DFT results

DD-RSH-CAM+SOC run on Bi₂TeO₆ (Ccce, No. 68) finished: theoretical smallest direct gap = 3.585 eV
LDA run on La₂InGaO₆ (R-3, No. 148) finished: theoretical smallest direct gap = 3.265 eV
HSE06+D3(BJ) run on BiY3Se6 (Pm) finished: theoretical smallest direct gap = 2.129 eV
r²SCAN+D3(BJ)-ATM+SOC run on CsAg₂I₃ (Immm, No. 71) finished: theoretical smallest direct gap = 2.451 eV
HISS+SOC run on Sr₃Y₂O₆ (I4/mmm, No. 139) finished: theoretical smallest direct gap = 5.140 eV
HSE06 run on cubic perovskite CsMgCl₃, at 1 GPa finished: theoretical smallest direct gap = 5.840 eV [experimental value: CsMgCl3 (P63/mmc) at ambient pressure: band gap 8.5 eV]
ωB97X run on zinc-blende ZnS finished: theoretical smallest direct gap = 8.033 eV [experimental value: band gap 3.68 eV (cubic, 298 K)]
HSE06 run on MgAl₂Se₄ (I-42m, No. 121) finished: theoretical smallest direct gap = 3.146 eV, G_VRH = 19.90 GPa, aggregate Young's modulus Y (VRH) = 51.02 GPa, elastic stiffness constant C11 = 60.68 GPa, elastic stiffness constant C12 = 44.67 GPa, elastic stiffness constant C13 = 23.99 GPa